Calculated properties

rhombohedral Re₃TaS₄Te₄ (#160), Sb replacing Te (Sb_{Te}) (next to 3 Re), substitution level 1/16 by r²SCAN+D3(BJ)-ATM -> density of states N(E) averaged over approximately E_F ± 0.4 eV 0.408 states/eV per atom
orthorhombic AuNaO₂(100) slab (#63), 5.4-Å-thick slab by DFT (LDA) -> electron affinity χ 4.5 eV
CaRu2As2 (I4/mmm) by mBEEF -> density of states N(E) averaged over approximately E_F ± 0.4 eV 0.321 states/eV per atom
hexagonal ScS (#194) by DFT-HSE06 -> calculated band gap E_g 0.0 eV [experimental value: ScS (Fm-3m): band gap 0 eV (metallic, no gap)]
tetragonal AgRuScY(110) slab (#99), 9.3-Å-thick slab by DFT-PBEsol -> electron work function 3.7 eV
ZnTiO3 (Cmc21), (010) surface, 6.8 Å film by DFT-HSE06 -> E_surf 0.4 J/m²
monoclinic Al₇Cu₅Zr (#5), neutral Al monovacancy (V_{Al}) (next to 5 Al, 5 Cu and 2 Zr), relative to the pure elements, supercell of 26 atoms by DFT-r2SCAN -> formation energy 1.5 eV
monoclinic SbAsSSe₂ (#8) by PBE0 -> onset energy of strong light absorption (abs. coeff. 10/μm) 1.991 eV, reflectance at 589 nm 46.92 %, RI at 589 nm 5.254, extinction coefficient at 589 nm 0.695, RI at 193 nm 0.934, extinction coefficient at 193 nm 2.246
rhombohedral Ir₃Ta₂Mg₂ (#166), Ag replacing Ir (Ag_{Ir}) (11-fold site), substitution level 1/12 by DFT-PBEsol -> density of states N(E) averaged over approximately E_F ± 0.4 eV 0.426 states/eV per atom
carbon nitride imide (HC₂N₃), (110)-oriented surface, 7.7-Å-thick slab by PET-MAD-S 1.6 (machine-learned potential) -> E_surf 0.4 J/m²
tetragonal ordered CuSe₀.₅Te₀.₅ (#122) by PET-MAD-S 1.6 (machine-learned potential) -> V/N 22 Å³/atom
rhombohedral TiNiO₃ (#161), Cu replacing Ni (Cu_{Ni}), substitution level 1/8 by DFT-PBEsol (remark: not the ground state) -> substitutional energy 0.6 eV
rhombohedral Ag₃Au₂(0001) slab (#166), 11.8-Å-thick slab by PET-MAD-S 1.6 (machine-learned potential) -> E_surf 1.0 J/m²
Co, thin (0001)-oriented layer, around 10 angstroms thick, outermost cobalt swapped out for iron by DFT-HSE06 -> magnetization M 2.3 Bohr magnetons per atom
NbCoGe (Pnma), (010) surface, 7.4 Å film by vdW-DF2 -> electron work function 4.8 eV
orthorhombic Al₅Rh₆Mn(010) slab (#65), 18.9-Å-thick slab by HSE12s -> magnetization M 0.4 Bohr magnetons per atom